Computed values

compound; space group; case; theory; remark; result; expt.
4H-SnS2; P63mc; +5.4% shear strain between [0001] and [1-100]; DFT (LDA); -; theoretical band gap 1.20 eV; unstrained SnS2 (4-layer polytype, P63mc): band gap = 2.22 eV (optical absorption)
Y2Au2Al; Cmmm; -; PET-MAD-S 1.6 (machine-learned potential); -; V/N 22.5 Å³ per atom; -
LiScC; F-43m; +1% strain applied along the [111] axis; DFT-PBEsol; doubtful; ε(0) 18.7; -
MgTl2Se4; P-42m; -; DFT-PBEsol; -; "wavenumber of the lowest-lying optical phonon at the Brillouin zone centre (negative if imaginary) 35.43 cm^-1; lattice thermal conductivity (κxx + κyy + κzz)/3 at room temperature 2.443 W/m·K; phonon thermal conductivity κph in the plane normal to c at room temperature 2.811 W/m·K; lattice thermal conductivity (κxx + κyy + κzz)/3 at room temperature with one isotope per element 2.467 W/m·K"; -
zinc-blende CdS; -; -2% strain applied along the [110] axis; PET-OMAD-S (machine-learned potential); -; "strain energy per atom 1.492 meV per atom; σ_uniaxial (tensile > 0) -0.968 GPa"; -
Zr5Ru3; P4/mmm; -; DFT-PBEsol; -; V/N 18.0 Å³ per atom; -
Hf3TiIr4; Imm2; -1.5% biaxial strain in the (100) plane, other dimensions held; DFT-PBEsol; -; "average DOS within approximately ±0.2 eV of the Fermi level 0.695 states/eV per atom; strain energy per atom 12.60 meV per atom; average in-plane normal stress (+ tensile, − compressive) -8.352 GPa"; -
LaHSe2; P21/m; -; DFT (r2SCAN); -; "wavenumber of the lowest-lying optical phonon at the Brillouin zone centre (negative if imaginary) 49.57 cm^-1; average high-frequency dielectric constant 5.668; n_avg (long-wavelength limit, mean over directions) 2.381"; -
chalcopyrite CuBSe2; I-42d; +3% strain applied along the [110] axis; DFT (r2SCAN); -; "lattice parameter along the a axis 5.369 Å; unit-cell parameter c 9.509 Å; ρ 5.631 g/cm³; average nearest-neighbor distance 2.161 Å; shortest Cu–neighbor distance in the first coordination shell 2.385 Å; largest Cu–ligand distance in the first coordination shell 2.421 Å"; -
cubic BaSi2; -; biaxially strained by -2.4% in the (001) plane; PET-OMat-S (machine-learned potential); without LO-TO splitting; highest-frequency Γ mode without LO–TO splitting 344 cm^-1; BaSi2 (orthorhombic, Pnma): highest zone-centre phonon = 486 cm⁻¹ (film, Raman microscopy)
SnO2; Pbca; -; hybrid DFT (HSE06); -; theoretical Eg^dir 3.099 eV; SnO2 (tetragonal, P42/mnm): band gap = 3.6 eV
TiSi2C3; P3m1; -; PET-OMAD-S (machine-learned potential); -; heat of formation -0.16 eV atom⁻¹; -
beta-NiAl; -; -2% strain applied along the [110] axis; hybrid DFT (HSE06); -; theoretical band gap 0.00 eV; unstrained NiAl (CsCl structure, Pm-3m): band gap = 0 eV (metallic, no gap)
Ni3In; Pm-3m; -; SevenNet-0 (machine-learned potential); without LO-TO splitting; highest-frequency Γ mode without LO–TO splitting 225 cm^-1; -
Pb2Ti3O8; C2/m; -; SevenNet-l3i5 (machine-learned potential); -; "polycrystalline shear modulus in the Voigt-Reuss-Hill approximation 31.51 GPa; Hill Young's modulus EH 83.34 GPa; Voigt-Reuss-Hill Poisson ratio ν_VRH 0.322; vL (polycrystal) 4.413 km/s; transverse elastic wave velocity in the polycrystal 2.260 km/s; Debye temperature ΘD from the average sound velocity 311.2 K"; -
Cu2NiSiO4; P2/m; +1.6% strain applied along the [001] axis; GW (G₀W₀@HSE06); -; theoretical band gap 3.29 eV; -
ordered Hg0.5Zn0.5S; Pmn21; -; DFT-PBEsol; without LO-TO splitting; highest-frequency Γ mode without LO–TO splitting 319 cm^-1; -
Fr2CsAgF6; Fm-3m; -; DFT (r2SCAN); -; "lattice parameter along the a axis 9.676 Å; ρ 5.871 g/cm³; average nearest-neighbor distance 2.425 Å"; -
BaIn2Ga2; I4/mmm; -; AM05; without LO-TO splitting; highest-frequency Γ mode without LO–TO splitting 215 cm^-1; -
ordered Mg0.75Zn0.25O; P-6m2; -; hybrid DFT (HSE06); -; theoretical Eg^dir 4.524 eV; -
Ga3Al2AsSb4; Imm2; +1.5% uniaxial deformation along [010], cell otherwise fixed; DFT (r2SCAN); -; theoretical Eg^dir 0.544 eV; -
Sr2CaTe3; P-3m1; -; MACE-MPA-0 (machine-learned potential); -; "polycrystalline shear modulus in the Voigt-Reuss-Hill approximation 22.00 GPa; Hill Young's modulus EH 54.35 GPa; elastic constant C11 62.37 GPa; elastic constant C12 18.30 GPa; elastic constant C13 22.93 GPa; elastic constant C33 55.26 GPa"; -
ZnAlPS; R3m; -; PET-OMAD-S (machine-learned potential); -; "elastic constant C44 35.64 GPa; Voigt-Reuss-Hill Poisson ratio ν_VRH 0.283; vL (polycrystal) 6.341 km/s; transverse elastic wave velocity in the polycrystal 3.488 km/s; Debye temperature ΘD from the average sound velocity 427.6 K"; -
MoP; P-6m2; +0.5% biaxial strain in the (0001) plane; hybrid DFT (HSE06); -; V/N 14.2 Å³ per atom; unstrained MoP (P-6m2): volume = 14.35 Å³/atom (diffraction)
GaAl4AsSb4; R3m; -; PET-MAD-S 1.6 (machine-learned potential); -; incompressibility 52 GPa; -
Ti3Cu2; I4/mmm; constrained to the Zr3Cu2 lattice; hybrid DFT (HSE06); without LO-TO splitting; highest-frequency Γ mode without LO–TO splitting 182 cm^-1; -
La2Al3Si; Pmm2; -; DFT (r2SCAN); doubtful; average DOS within approximately ±0.2 eV of the Fermi level 0.347 states/eV per atom; -
Ir2ZnAl; I4/mmm; -; optB88-vdW; -; average DOS within approximately ±0.4 eV of the Fermi level 0.304 states/eV per atom; -
Mg2Sn3S5; R-3m; -; PET-OMat-S (machine-learned potential); -; "polycrystalline shear modulus in the Voigt-Reuss-Hill approximation 31.79 GPa; Hill Young's modulus EH 81.14 GPa; elastic constant C11 90.52 GPa; elastic constant C12 34.93 GPa; elastic constant C13 46.62 GPa; elastic constant C33 113.4 GPa"; -
W4VC5; P-6m2; -; DFT (r2SCAN); -; electron-phonon resistivity at 300 K 36.9 μΩ·cm; -
V2NbC2; C2/c; -; HISS; -; average DOS within approximately ±0.2 eV of the Fermi level 0.296 states/eV per atom; -
Pb4SSe2Te; R3m; biaxially strained by +3% in the (11-20) plane; GFN1-xTB (tight binding); -; wavenumber of the lowest-lying optical phonon at the Brillouin zone centre (negative if imaginary) 29.79 cm^-1; -